Calculated properties

monoclinic ZnNaCsO2 (space group C2/c, monoclinic); HSE06 (remark: without LO-TO splitting); highest optical phonon frequency at Γ: 508 cm-1
rhombohedral Al3NiTi2 (space group R-3m, rhombohedral); HSE06 (remark: doubtful: a missing or small moment may come from starting with too little spin, or none; without LO-TO splitting); highest optical phonon frequency at Γ: 538 cm-1
trigonal AsSCl (space group P3m1, trigonal); PET-MAD-S 1.6+D3(BJ) (machine-learned potential) (remark: without LO-TO splitting); highest optical phonon frequency at Γ: 337 cm-1
LuSbSe (space group I4/mmm), on the lattice of ScSbSe; HSE06 (remark: without LO-TO splitting); highest optical phonon frequency at Γ: 189 cm-1
MgZn3Se4 (space group P-43m); MACE-MPA-0+D3(BJ) (machine-learned potential) (remark: without LO-TO splitting); highest optical phonon frequency at Γ: 290 cm-1
A15 AlV3; GAM (remark: without LO-TO splitting); highest optical phonon frequency at Γ: 362 cm-1
rhombohedral CaGeTe2 (space group R-3m, rhombohedral), under 2 GPa; PBEsol (remark: without LO-TO splitting); highest optical phonon frequency at Γ: 207 cm-1
Zr4BN3 (space group Pm-3m); HSE06 (remark: without LO-TO splitting); highest optical phonon frequency at Γ: 588 cm-1
rhombohedral HfCaO3 (space group R-3, rhombohedral); r2SCAN+D3(BJ) (remark: without LO-TO splitting); highest optical phonon frequency at Γ: 671 cm-1
SeF4 (space group P21), at 0.5 GPa; HSE06+D3(BJ) (remark: doubtful: it relaxed to a cell whose proportions differ from the given one's by over 8%; without LO-TO splitting); highest optical phonon frequency at Γ: 754 cm-1
tetragonal Rh3Zr2Mg (space group P4/mmm, tetragonal); PET-OMat-S (machine-learned potential) (remark: without LO-TO splitting); highest optical phonon frequency at Γ: 312 cm-1
tetragonal SnHfS4 (space group I-4, tetragonal); PET-OMat-S (machine-learned potential) (remark: without LO-TO splitting); highest optical phonon frequency at Γ: 375 cm-1
tetragonal TiZrSi (space group I4/mmm, tetragonal); HISS (remark: without LO-TO splitting); highest optical phonon frequency at Γ: 352 cm-1
rhombohedral ZnMg3O4 (space group R-3m, rhombohedral), uniaxial [1-100] strain of +1.6%, laterally clamped; PBEsol (remark: without LO-TO splitting); highest optical phonon frequency at Γ: 637 cm-1
tetragonal AuTi2Hf (space group P4/mmm, tetragonal); PBEsol (remark: without LO-TO splitting); highest optical phonon frequency at Γ: 227 cm-1
tetragonal Al2GaZnAg (space group I4mm, tetragonal); PET-OMAD-S (machine-learned potential) (remark: without LO-TO splitting); highest optical phonon frequency at Γ: 320 cm-1
orthorhombic Cs2TeS2 (space group Cmc2_1, orthorhombic); PBEsol (remark: without LO-TO splitting); highest optical phonon frequency at Γ: 325 cm-1
tetragonal ZnPbMg2Se4 (space group I-42m, tetragonal); HSE06 (remark: without LO-TO splitting); highest optical phonon frequency at Γ: 265 cm-1
orthorhombic RhMoNb6 (space group Cmmm, orthorhombic); PBEsol (remark: without LO-TO splitting); highest optical phonon frequency at Γ: 257 cm-1
Mg2Zn3O5 (space group I-4m2), at 6 GPa; PBEsol (remark: without LO-TO splitting); highest optical phonon frequency at Γ: 641 cm-1
BeHg2Zn2Se5 (space group I-4m2), +2.4% uniaxial strain along [100], other dimensions held; PBEsol (remark: without LO-TO splitting); highest optical phonon frequency at Γ: 457 cm-1
tetragonal YOF (space group P4/nmm); r²SCAN (remark: without LO-TO splitting); highest optical phonon frequency at Γ: 548 cm-1
wurtzite InP (space group P63mc), +1.5% uniaxial strain along [1-100], other dimensions held; PET-MAD-S 1.6 (machine-learned potential) (remark: without LO-TO splitting); highest optical phonon frequency at Γ: 315 cm-1 [expt.: unstrained InP (zinc blende, F-43m): highest zone-centre phonon 305 cm⁻¹ (single crystal, 300 K, Raman scattering)]
Ba2Sr2P2O (space group I4/mmm); GAM (remark: without LO-TO splitting); highest optical phonon frequency at Γ: 320 cm-1
GaSb2BAs4 (space group P3m1); PBEsol (remark: without LO-TO splitting); highest optical phonon frequency at Γ: 558 cm-1
Sn2Pb2STe2Se (space group Pm); r2SCAN+rVV10 (remark: without LO-TO splitting); highest optical phonon frequency at Γ: 265 cm-1
triclinic GaPSSe3 (space group P1, triclinic), (001) in-plane biaxial strain of +1.5%; r²SCAN (remark: without LO-TO splitting); highest optical phonon frequency at Γ: 507 cm-1
hexagonal VSe2 (space group P6_3mc, hexagonal); r2SCAN+D3(BJ) (remark: doubtful; without LO-TO splitting); highest optical phonon frequency at Γ: 324 cm-1
orthorhombic Hg3ZnS4 (space group Amm2, orthorhombic); LDA (remark: without LO-TO splitting); highest optical phonon frequency at Γ: 322 cm-1
hexagonal Al4SiC4, uniaxial [1-100] strain of +3%, laterally clamped; r²SCAN (remark: without LO-TO splitting); highest optical phonon frequency at Γ: 910 cm-1
rhombohedral Hg3BeTeS3 (space group R3m, rhombohedral), -2.4% [1-100] uniaxial strain; HSE06 (remark: without LO-TO splitting); highest optical phonon frequency at Γ: 513 cm-1
tetragonal CoFeLaP2 (space group I-4m2, tetragonal); MACE-MPA-0 (machine-learned potential) (remark: without LO-TO splitting); highest optical phonon frequency at Γ: 368 cm-1